First-principles data

Q: What does GGA-PBEsol give for SeTe2Ti3 (R32, No. 155)?
A: The calculated E_g is 0.00 eV.

Q: What does HSE06+BSE give for C7H7IO4 (P-1, No. 2)?
A: The lowest direct exciton binding energy is 1.225 eV and the lowest bright exciton energy is 2.248 eV.

Task: estimate the r²SCAN result for In5Ni (P4/mmm, No. 123).
Answer: theoretical density 7.763 g cm⁻³, mean nearest-neighbour (NN) spacing 2.924 Å, cell length a 3.130 Å, length of lattice vector c 13.81 Å and shortest distance between nickel and a neighbouring atom 2.718 Å

Task: estimate the WC result for Ag2CoCu3Sn2 (Pm, No. 6) (at a pressure of 6 GPa).
Answer: DOS within ~0.2 eV of E_F 0.492 states/eV per atom

Task: estimate the BEEF-vdW result for BiCeTe (P4/nmm, No. 129) (-3% (100) biaxial strain).
Answer: DOS within ~0.2 eV of E_F 2.029 states/eV per atom, degree of spin polarisation around E_F 85.44 % and largest local spin magnetic moment μ_spin 0.816 μB

Q: What does vdW-DF-C09 give for CoFeNiPt (P2/m, No. 10) (+2% biaxial strain in (100), no Poisson relaxation)?
A: The DOS within ~0.2 eV of E_F is 0.888 states/eV per atom, the average band velocity magnitude at E_F is 3.231 10⁵ m/s, the degree of spin polarisation around E_F is -57.54 % and the largest local spin magnetic moment μ_spin is 2.866 μB.

Task: estimate the mTASK result for C3Y4 (I-43d, No. 220) (at a pressure of 3 GPa).
Answer: hole conductivity effective mass (directional harmonic mean) 0.223 m_e

Q: What does LDA give for Cd2GeN4Si (I-42m, No. 121)?
A: The effective mass of electrons is 0.14 m_e.

Q: What does GW (G0W0@PBEsol) give for tetragonal rutile tin dioxide?
A: The calculated direct band gap is 2.427 eV.
Experiment gives it a band gap of 3.8 eV (rutile, powder, UV-vis-NIR diffuse reflectance).

Task: estimate the GGA-PBEsol result for Fe13Ge3 (Pm-3m, No. 221) (ε_[111] = +1.5%, uniaxial).
Answer: cell length a 5.644 Å, theoretical density 8.719 g cm⁻³, mean nearest-neighbour (NN) spacing 2.425 Å, shortest bond length from Fe to its first coordination sphere 2.412 Å, largest Fe–ligand distance in the first coordination shell 2.494 Å and average strain perpendicular to the loading direction -0.292 %
As measured, unstrained Fe13Ge3 (Pm-3m) has a = 5.763 Å.

Task: estimate the HSE result for nickel hexachlorostannate (NiSnCl6) (R-3, No. 148).
Answer: calculated E_g 3.23 eV

Task: estimate the r²SCAN result for K2VCl5Br (I4mm) (on the lattice of Tl2VCl5Br).
Answer: magnetic moment 0.11 μB per atom

Task: estimate the PET-OMat-S+D3(BJ) (machine-learned potential) result for Cs4Ca4AsPSb2 (Ama2).
Answer: bulk modulus B 19 GPa

Q: What does MACE-MPA-0 (machine-learned potential) give for CoCr2Se4 (C2/m, No. 12) (-1.5% (001) biaxial strain)?
A: The V/N is 18.2 A^3/atom.

Q: What does LDA give for Ag2AsScSe4 (Imma, No. 74) (remark: doubtful: it includes the strain energy of another functional's geometry)?
A: The heat of formation is -0.53 eV atom⁻¹.

Task: estimate the r²SCAN result for BCrO4 (I-4, No. 82) (remark: doubtful).
Answer: hole conductivity effective mass (directional harmonic mean) 4.243 m_e